Compound, Symmetry, Case, Functional, Remark, Result, experiment
Mn2RuGa, P4/mmm, pressure: 8 GPa, PBEsol, -, density of states within about 0.4 eV of the Fermi energy 0.732 states/eV per atom; max. atomic spin moment ms 2.682 μB, -
TaNb3Ni8, P3m1, -, PBEsol, -, density of states within about 0.4 eV of the Fermi energy 1.309 states/eV per atom, -
LaMoO4, C2/c, -, vdW-DF2, -, density of states within about 0.4 eV of the Fermi energy 0.301 states/eV per atom; spin polarisation near the Fermi level 81.21 %; max. atomic spin moment ms 0.747 μB, -
Ta7Co6, R-3m, +3% [0001] uniaxial strain, r2SCAN, -, "density of states within about 0.4 eV of the Fermi energy 1.054 states/eV per atom; strain energy per atom 12.71 meV/atom; σ (uniaxial, tension positive) 9.481 GPa", -
LuPdAl, Pnma, -1.5% [001] uniaxial strain, HSE06, -, "density of states within about 0.4 eV of the Fermi energy 0.345 states/eV per atom; strain energy per atom 1.010 meV/atom; σ (uniaxial, tension positive) -1.251 GPa", -
SrNiIn, Pnma, with the lattice vectors of SrPtIn, HSEsol+SOC, -, density of states within about 0.4 eV of the Fermi energy 0.516 states/eV per atom, -
HfTa2Mn3, I4/mmm, "I4/mmm ordering, 67% unlike pairs", PBEsol, -, density of states within about 0.4 eV of the Fermi energy 0.682 states/eV per atom; spin polarisation near the Fermi level -10.26 %; max. atomic spin moment ms 0.176 μB; ΔE relative to the P4/mmm configuration 5.133 meV/atom, -
ordered Sc4Al0.5In0.5BiN2, Imm2, (001) in-plane biaxial strain of +3%, SOGGA, -, density of states within about 0.4 eV of the Fermi energy 0.510 states/eV per atom, -
PdCu6Al7, P2/m, -, BEEF-vdW, -, density of states within about 0.4 eV of the Fermi energy 0.248 states/eV per atom, -
Ti4CoCu8Al3, P4/mmm, (001) in-plane biaxial strain of -0.8%, HISS, "doubtful: the cells may be in different spin or electronic states, so their differences needn't come from the stated change", density of states within about 0.4 eV of the Fermi energy 0.348 states/eV per atom; spin polarisation near the Fermi level 8.85 %; max. atomic spin moment ms 2.163 μB, -
Ca4Ir2NiPtN4, Fmmm, -, PBEsol, -, density of states within about 0.4 eV of the Fermi energy 0.375 states/eV per atom, -
CuS, P3m1, -, WC, -, density of states within about 0.4 eV of the Fermi energy 0.777 states/eV per atom, -
Mo4Au3O12, Im-3, +2% biaxial strain in the (001) plane, rSCAN, -, density of states within about 0.4 eV of the Fermi energy 0.289 states/eV per atom, -
Ti2Rh2Co2ZnAl, P-4m2, -, MVS, -, density of states within about 0.4 eV of the Fermi energy 0.572 states/eV per atom, -
V2Ta3Nb2C7, R3m, -, r2SCAN, -, density of states within about 0.4 eV of the Fermi energy 0.384 states/eV per atom, -
In4Sn4Bi3Sb, P-43m, pressure: 0.5 GPa, MS-B86bl, doubtful, density of states within about 0.4 eV of the Fermi energy 0.321 states/eV per atom, -
Co6NiTa2Si2, P3m1, -, HSE06, -, density of states within about 0.4 eV of the Fermi energy 0.415 states/eV per atom, -
Ti7Mo6, R-3m, -0.75% biaxial strain in the (0001) plane, PBEsol, -, density of states within about 0.4 eV of the Fermi energy 1.043 states/eV per atom; strain energy per atom 2.125 meV/atom; avg. in-plane stress (+ = tension) -2.410 GPa, -
IrTl2SbO8, Cmmm, -, r2SCAN, -, density of states within about 0.4 eV of the Fermi energy 0.124 states/eV per atom; spin polarisation near the Fermi level 31.92 %; max. atomic spin moment ms 1.077 μB, -
Hf2NbSnS8, P2/m, -, HISS+SOC, -, density of states within about 0.4 eV of the Fermi energy 0.175 states/eV per atom, -
Co3P2O8, Cmce, -, r2SCAN, -, density of states within about 0.4 eV of the Fermi energy 0.339 states/eV per atom; spin polarisation near the Fermi level -99.94 %; max. atomic spin moment ms 2.703 μB, "Co3P2O8 (P21/c): ordered moment = 3.49 μB (single crystal, for Co, 4.2 K, single-crystal neutron diffraction)"
Fe7Co5PtNi, P4mm, -, OFR2, -, density of states within about 0.4 eV of the Fermi energy 0.813 states/eV per atom; spin polarisation near the Fermi level -64.86 %; max. atomic spin moment ms 2.960 μB, -
CsUTiTe5, Pmma, (001) in-plane biaxial strain of +2.4%, PBEsol, -, density of states within about 0.4 eV of the Fermi energy 0.928 states/eV per atom; spin polarisation near the Fermi level 62.50 %; max. atomic spin moment ms 1.761 μB; avg. in-plane stress (+ = tension) 1.358 GPa, -
BiInSb2Te6, C2, "Imm2 ordering, 42% unlike pairs", r2SCAN, -, density of states within about 0.4 eV of the Fermi energy 0.413 states/eV per atom, -